SrCu2O2 (I41/amd): theory against experiment

Lattice constant c: expt.: 9.82 Å; 9.826 Å (powder) | calculated: r2SCAN+rVV10 9.798 Å; BLYP 9.83 Å; r2SCANh 9.796 Å; LAK 9.91 Å; DFT-PBE 9.862 Å; revPBE+D3 9.868 Å; optB86b-vdW 9.851 Å; revTPSS 9.877 Å; PBE0 9.795 Å; DFT-HSE06 9.833 Å; DFT-PBEsol 9.751 Å; DFT-r2SCAN 9.843 Å; DFT (LDA) 9.653 Å; vdW-DF3-opt2 9.834 Å
Density: expt.: 5.51 g/cm³ (single crystal, direct density measurement); 5.54 g/cm³ (single crystal, X-ray density, X-ray diffraction) | calculated: DFT-PBEsol 5.73 g/cm³; r2SCAN+U 5.64 g/cm³; r2SCAN+rVV10 5.71 g/cm³; PBE0 5.54 g/cm³; optB86b-vdW 5.61 g/cm³; DFT-r2SCAN 5.61 g/cm³; DFT-HSE06 5.513 g/cm³; HSEsol 5.76 g/cm³; r2SCANh 5.63 g/cm³; B3LYP 5.3 g/cm³; DFT-PBE 5.392 g/cm³
Hole mobility at 300 K: expt.: 0.46 cm²/(V s) (p-type, activated transport) | calculated: AMSET without the carriers' screening of phonons (r2SCAN's bands fitted to HSE06's, with spin-orbit coupling) 3 cm²/(V s)
Lattice constant a: expt.: 5.469 Å (powder); 5.48 Å | calculated: vdW-DF2 5.697 Å; DFT-r2SCAN 5.458 Å; MS2 5.455 Å; revPBE+D3 5.401 Å; BLYP 5.695 Å; rev-vdW-DF2 5.465 Å; DFT-HSE06 5.499 Å; DFT (LDA) 5.328 Å; B3LYP 5.618 Å; vdW-DF3-opt2 5.45 Å; DFT-PBE 5.544 Å; AM05 5.451 Å; PBE0 5.494 Å; DFT-PBEsol 5.419 Å
Band gap: expt.: 3.3 eV (optical gap, tetragonal, direct, approximate) | calculated: PBE0 3.91 eV; mBJ 2.15 eV; GW (G0W0 from r2SCAN) 2.52 eV; DFT (LDA) 1.75 eV; PBE+D4 1.74 eV; DFT-HSE06 3.19 eV; DFT-PBE 1.78 eV; DSH 4.04 eV; LDA+U 2.21 eV; HLE16 2.38 eV; DFT-r2SCAN 2.12 eV; r2SCAN with spin-orbit coupling, on the r2SCAN structure 2.09 eV; CAM-B3LYP, on the r2SCAN structure 6.14 eV; DD-RSH-CAM 3.97 eV